Simulation summary

* monoclinic YAl<sub>3</sub>N<sub>4</sub> in No. 8: HSE06 calculated minimum direct band gap 4.28 eV, calculated band gap including spin-orbit coupling 3.70 eV
* monoclinic Sc<sub>2</sub>Ta<sub>3</sub>Ge<sub>4</sub>(11-3) slab in No. 14: r2SCAN work function Φ 3.63 eV
* B2 HfCo in No. 221, treated as non-magnetic: r2SCAN E<sub>form</sub> -0.23 eV atom⁻¹; vs experiment: HfCo (Pm-3m): formation enthalpy -85.6 kJ/mol (298 K, direct synthesis calorimetry)
* Be15VO16 in P1, (010) surface: r2SCAN E<sub>surf</sub> 1.17 J/m2
* Bi4GeTe7 in P-3m1: the study of doping limits (r2SCAN+rVV10, against HSE06's band edges) n-type Fermi-level pinning position below the conduction band edge 0.52 eV, p-type Fermi level limit above E<sub>v</sub> 0.37 eV
* orthorhombic Zr<sub>2</sub>Ge<sub>3</sub> in No. 71: r2SCAN D<sub>calc</sub> 7.07 g cm⁻³, energy above the convex hull of competing phases 67 meV/atom, E<sub>coh</sub> 5.26 eV atom⁻¹, density of states at the Fermi level 0.16 per eV per atom
* chalcopyrite silver indium disulfide: the study of doping limits (r2SCAN+rVV10, against HSE06's band edges) n-type Fermi-level pinning position below the conduction band edge -0.08 eV, p-type Fermi level limit above E<sub>v</sub> 0.09 eV, higher of the two doping limits, each measured into the gap from its band edge 0.09 eV
* tetragonal Mg<sub>3</sub>CdS<sub>4</sub>(201) slab in No. 115: r2SCAN+rVV10 (remark: may be polar) E<sub>surf</sub> 0.87 J/m2
* orthorhombic GdRhTe(110) slab in No. 62: r2SCAN+rVV10 E<sub>surf</sub> 1.06 J/m2
* L12 triiron aluminide(111) slab: the study of adsorption in BEEF-vdW (on RPBE's structures) Bayesian error estimate σ for the adsorption energy of oxygen (BEEF-vdW) 0.21 eV
* LiNiO2 in C2/m: r2SCAN+U+rVV10 maximum on-site magnetic moment 0.97 μB, J<sub>s</sub> 0.00 T, energy of the lowest non-ferromagnetic order relative to the ferromagnetic state -6.4 meV per magnetic atom
* orthorhombic HfGaGe(010) slab in No. 63: r2SCAN+rVV10 work function Φ 4.19 eV
* monoclinic Hf<sub>3</sub>ZrN(11-2) slab in No. 10: r2SCAN+rVV10 E<sub>surf</sub> 2.22 J/m2
* monoclinic MgScAlO<sub>4</sub> in No. 10: HSE06 average volume per atom 10.7 Å^3/atom
* AlF3 in C2/m: r2SCAN B<sub>0</sub> 35 GPa; vs experiment: AlF3 (R-3c): bulk modulus 53.06 GPa (powder, 295 K, diamond-anvil X-ray diffraction)
* Fe5Pd7 in C2/m: r2SCAN D<sub>calc</sub> 10.13 g cm⁻³, energy above the convex hull of competing phases 35 meV/atom, E<sub>coh</sub> 4.44 eV atom⁻¹, density of states at the Fermi level 0.63 per eV per atom
* tetragonal Co<sub>2</sub>Ni<sub>3</sub>(001) slab in No. 139: r2SCAN work function Φ 4.56 eV
* CaNiSi<sub>2</sub>O<sub>6</sub> clinopyroxene, neutral O-site vacancy (V<sub>O</sub>): r2SCAN+U net moment change per monovacancy (ΔM<sub>vac</sub>) 0.00 μB
* monoclinic Bi<sub>5</sub>O<sub>2</sub>S<sub>5</sub> in No. 12: r2SCAN D<sub>calc</sub> 7.45 g cm⁻³, energy above the convex hull of competing phases 134 meV/atom, E<sub>coh</sub> 3.20 eV atom⁻¹, density of states at the Fermi level 0.22 per eV per atom
* Cu6Zn3Al in P21/m: r2SCAN surface energy of the most stable facet and termination 1.31 J/m2, work function ϕ of the energetically favoured termination of the easiest-to-form crystal face 4.45 eV
* double perovskite Sr<sub>2</sub>SmNbO<sub>6</sub>, pair: Sm Sr: a learned potential, in random cells that it relaxed and DFT didn't ordering energy ΔE<sub>ord</sub> from a machine-learned interatomic potential, in cells optimised with that potential and not with DFT 44 meV/atom
* rhombohedral Y<sub>2</sub>Hf<sub>2</sub>N<sub>3</sub> in No. 166: r2SCAN (remark: the magnetic order is undecided) net spin moment 0.07 μB/atom
* triclinic Bi<sub>3</sub>TaO<sub>7</sub> in No. 2: r2SCAN shear modulus G 49 GPa, Young's modulus E 124 GPa
* magnesioferrite (magnesium ferrite): r2SCAN E<sub>form</sub> -2.00 eV atom⁻¹; vs experiment: formation enthalpy -349.9 kcal/mol, or -2.168 eV/atom (298 K)